* monoclinic HfO2 (P21/c), (0 1 0) facet, film thickness 7.7 Å: HSE06@PBE calculated smallest direct gap 3.348 eV; vs observed: bulk HfO2 (monoclinic, P21/c): smallest direct gap 5.61 eV (powder, 300 K, diffuse reflectance)
* NiPtGeSi (P21/m): PBEsol density of states within about 0.2 eV of the Fermi level 0.364 states/eV per atom
* NiLaSi2 (Cmcm), (0 0 1) facet, film thickness 4.1 Å: PBE density of states within about 0.2 eV of the Fermi level 0.837 states/eV per atom
* Ge7C (Cm), (0 1 0) facet, film thickness 9.5 Å: PBEsol density of states within about 0.2 eV of the Fermi level 0.249 states/eV per atom
* Ta2HfSrO8 (Cm): PBE (remark: doubtful: it includes the strain energy of another functional's geometry) formation energy -3.12 eV/atom
* Pd2SrAs2 (P4/mmm), In dopant on a Pd site (In_Pd), x_In = 8.33%: r2SCAN lattice constant a 4.256 Å, lattice constant c 5.782 Å, mean distance from the doped site to its 4 nearest neighbours 2.730 Å, change in volume per atom 3.341 %
* Ge2SiC (P3m1), (11-20) facet, film thickness 7.2 Å: RPBE (remark: doubtful: it includes the strain energy of another functional's geometry) surface energy 0.49 J/m2
* Al2Cl3F3 (Fmmm): r2SCAN volume 17.2 Å³/atom
* ordered Sn0.25Si0.75 (R3m), neutral Sn on the Si site (Sn_Si) (next to 3 Si and 1 Sn), cell size N_atoms = 28: PBE mean outward shift of the defect site's first shell of neighbours 0.172 Å, largest shift of a host atom 0.174 Å
* In2AlAs3 (I-4m2), Si substituting for As (next to 2 Al and 2 In), 1 in 15: PBEsol substitution energy 1.73 eV
* Al3P2As (Imm2), (0 1 0) facet, film thickness 17.6 Å: PBE electron affinity 4.47 eV
* SnSi5 (Imm2), (010) surface, 5.9 Å film, hydrogen-capped: HSE06@PBE calculated band gap 1.75 eV